Simulation summary

With DFT (PBE), we obtain for Pt₆InP (space group P4/mmm) a formation energy per atom of -0.13 eV per atom. Calculations on chalcopyrite ZnSnSb₂ ([001] axis strained uniaxially by +0.8%) with BLYP+D3 yield an E_strained − E_unstrained of 0.294 meV per atom and a uniaxial stress (tension positive) of 0.359 GPa. With DFT (PBE), we obtain for Cd₃HgZn₂Se₆ (space group Cm) (remark: doubtful: the gap is so narrow that the bands may be inverted) an electron effective mass m* of 0.04 m_e. Calculations on GaAl₂N₃ (space group P-3m1) with DFT (PBEsol) (remark: without LO-TO splitting) yield a highest-frequency Γ mode without LO–TO splitting of 762 1/cm. Calculations on diamond-cubic Ge (space group Fd-3m) with PET-OMAD-S (machine-learned potential) yield a cell volume per atom of 22.8 Å^3/atom. When it is measured, the volume is 22.64 Å³/atom (298 K, diffraction). With DFT (PBE), we obtain for Sr2HfZrO6 (space group P21/c) (+0.8% biaxial strain in the (001) plane) a cell volume per atom of 14.2 Å^3/atom. With DFT-LDA, we obtain for PtP₂ (space group Pa-3) (constrained to the PtAs₂ lattice) a harmonic mean of the directional hole effective masses of 0.207 m_e. Calculations on a 2D form of VCl₃ with r2SCAN meta-GGA (remark: not the ground state) yield a highest spin magnetic moment among all atomic sites of 1.893 μB. With DFT-LDA, we obtain for w-InN a lowest zone-center optical phonon frequency (negative if imaginary) of 84.73 1/cm. With vdW-DF-C09, we obtain for NbWS₄ (space group P-6m2) ((0001)-plane biaxial strain: +0.8%) a calculated bandgap energy of 0.00 eV. With DFT (PBE), we obtain for Ge₂Pb₃C₃Sn₂ (space group P3m1) a DOS near E_F (about ±0.2 eV) of 0.467 states/eV per atom. With PBE+D3(BJ), we obtain for ordered In₀.₂₅Ga₀.₇₅Te (space group P3m1) ([1-100] axis strained uniaxially by +2%) a unit-cell parameter a of 4.191 angstrom, a c of 33.31 angstrom, a calculated density of 5.536 g/cm^3, a mean nearest-neighbour distance of 2.630 angstrom, a minimum distance from In to its nearest neighbors of 2.610 angstrom and a d_max from In to its first coordination shell of 2.824 angstrom. Calculations on FeSb₃ skutterudite (-2.4% strain along [111], no Poisson relaxation) with DFT (PBE) yield a mean nearest-neighbour distance of 2.528 angstrom, a minimum distance from Sb to its nearest neighbors of 2.526 angstrom and a d_max from Sb to its first coordination shell of 2.541 angstrom. With PET-OMAD-S (machine-learned potential), we obtain for TaInS2 (space group P-6m2) (+0.5% uniaxial strain along [1-100]) a cell volume per atom of 20.2 Å^3/atom. With DFT (PBEsol), we obtain for delta-NbN (constrained to the ZrN lattice) a D(E_F) of 0.568 states/eV per atom, a Voigt–Reuss–Hill shear modulus of 93.11 GPa, a VRH Young's modulus of 240.7 GPa, an elastic stiffness coefficient c11 of 384.5 GPa, an elastic stiffness coefficient c12 of 97.36 GPa and an elastic stiffness coefficient c44 of 69.19 GPa. In experiments on unstrained NbN (Fm-3m), the shear modulus is 165 GPa (Voigt average of elastic constants measured by neutron scattering), the C11 is 608 GPa (295 K, neutron scattering), the C12 is 134 GPa (295 K, neutron scattering) and the C44 is 117 GPa (295 K, neutron scattering). In experiments on unstrained NbN (cubic, Fm-3m), the Young's modulus is 360 GPa (298 K). With rev-vdW-DF2, we obtain for ordered PdSe₁.₅S₀.₅ (space group P2₁) ((001)-plane biaxial strain: +0.75%) a unit-cell parameter a of 5.930 angstrom, a b lattice parameter of 5.831 angstrom, a c of 7.139 angstrom, a calculated density of 6.483 g/cm^3, a mean nearest-neighbour distance of 2.378 angstrom and a minimum distance from Se to its nearest neighbors of 2.273 angstrom. Calculations on ordered AlP₀.₅As₀.₅ (space group R3m) with HSE06+D3(BJ) yield a calculated bandgap energy of 2.00 eV. Calculations on In3GaSe3S (space group P3m1) (-0.8% biaxial strain in the (0001) plane) with PBE+D3(BJ) yield a calculated bandgap energy of 0.56 eV. Calculations on a sheet of W2Se3Te (+2.25% uniaxial strain in its plane, at right angles to a shortest lattice vector) with DFT (PBE) (remark: doubtful: the k-points may have missed a band edge, or a crossing of bands) yield an electron effective mass m* of 0.35 m_e. Calculations on lonsdaleite (C) (space group P6₃/mmc) ((0001)-plane biaxial strain: +1%) with DFT (PBEsol) yield an electron effective mass m* of 0.38 m_e. In experiments on unstrained C (diamond, Fd-3m), the electron mass is 0.386 m_e (single crystal, conductivity, time-resolved cyclotron resonance). With MACE-MPA-0 (machine-learned potential), we obtain for ordered Mg₀.₇₅Zn₀.₂₅O (space group Imm2) ([100] axis strained uniaxially by -1%) a cell volume per atom of 11.4 Å^3/atom. Calculations on WO₃ (space group Pm-3m) ((001)-plane biaxial strain: +2.4%) with PET-OMat-S (machine-learned potential) (remark: without LO-TO splitting) yield a highest-frequency Γ mode without LO–TO splitting of 602 1/cm. With EAM (force field), we obtain for TaW2 (space group Fmmm) (+1.2% biaxial strain in the (001) plane) an E_strained − E_unstrained of 6.613 meV per atom and a mean biaxial stress (tension positive) of 5.242 GPa. Calculations on ScGaP2O8 (space group P-4) with HSEsol yield a calculated bandgap energy of 6.82 eV.